DFT results

Compound  Symmetry  System  Method  Remark  Result  measured
TiNbCN  I41md  -  DFT-PBEsol  -  volume 10.2 Å³ per atom  -
HfTa3Al2C2  P3m1  on the lattice of HfZr3Al2C2  DFT-PBEsol  -  phonon-induced electrical resistivity parallel to the basal plane at room temperature 34.83 micro-ohm cm; ρc (phonon-limited, 300 K) 62.71 micro-ohm cm; electron-phonon coupling parameter 0.440; electronic mean free path ℓ at room temperature 4.811 nm  -
rock-salt PbSe  Fm-3m, No. 225  -  DFT-PBEsol  -  calculated band-gap energy 0.17 eV  band gap 0.26 eV (NaCl type, at L)
InF3  R-3c, No. 167  -  DFT-PBE  -  volume 16.4 Å³ per atom  volume 15.19 Å³/atom (diffraction)
RhPtRuAl3  P4mm  -  DFT-PBE  -  average DOS within approximately ±0.2 eV of the Fermi level 0.234 states/eV per atom  -
rutile ZnF2  P42/mnm  +3% biaxial strain in the (001) plane  PET-OMAD-S (machine-learned potential)  -  orientation-averaged phonon thermal conductivity at room temperature 5.703 W/(m K); lattice contribution to the thermal conductivity normal to the c axis at room temperature 4.679 W/(m K); κL along the c axis at room temperature 7.752 W/(m K); average lattice thermal conductivity of the isotopically pure crystal at room temperature 5.750 W/(m K)  -
LiAu2Al  Fm-3m, No. 225  -  PET-OMAD-S (machine-learned potential)  without LO-TO splitting  maximum zone-center phonon frequency (no LO-TO splitting) 378 cm^-1  -
hcp Sc  P63/mmc  at 4.5 GPa  DFT-PBEsol  -  room-temperature resistivity 39.2 micro-ohm cm  Sc (P63/mmc) at ambient pressure: resistivity 61 μΩ cm (295 K)
ZnIn2  Fm-3m  -  DFT-r2SCAN  -  compression modulus 50 GPa  -
YScIn2N4  P4mm, No. 99  -  DFT (LDA)  -  conduction-band effective mass 0.28 m_e  -
MgZnSe2  R3m  -  DFT-PBEsol  -  lattice parameter a 4.084 Å; lattice constant c 20.13 Å; density 4.242 g/cm^3; mean NN distance 2.473 Å  -
B2 YAg  -  -  DFT (LDA)  -  volume 22.2 Å³ per atom  volume 23.52 Å³/atom (diffraction)
rock-salt TiC  -  +2.4% (001) biaxial strain, out-of-plane dimension fixed  DFT-PBE  -  average DOS within approximately ±0.2 eV of the Fermi level 0.154 states/eV per atom; mean magnitude of the group velocity on the Fermi surface 5.622 10⁵ m/s; energy difference ΔE with respect to the unstrained lattice 21.42 meV atom⁻¹; ⟨σ∥⟩ (tension positive) 13.16 GPa  -
IrAgNiAl3  P4mm, No. 99  -  DFT-PBEsol  without LO-TO splitting  maximum zone-center phonon frequency (no LO-TO splitting) 399 cm^-1  -
TiAl3-type InPd3  I4/mmm  -  PET-MAD-S 1.6 (machine-learned potential)  -  volume 16.0 Å³ per atom  -
Ti3Al  P63/mmc  at 4.5 GPa  PET-OMAD-S (machine-learned potential)  -  compression modulus 141 GPa  Ti3Al (P63/mmc) at ambient pressure: bulk modulus 113 GPa